KHg(OCN)3 (Pnma): calculated and measured properties

### Volume
| source | value | notes |
|---|---|---|
| r2SCAN+rVV10 | 15.58 Å³/atom | calculated |
| HSE06 | 17.55 Å³/atom | calculated |
| r2SCAN | 16.34 Å³/atom | calculated |
| measured | 16.33 Å³/atom | diffraction |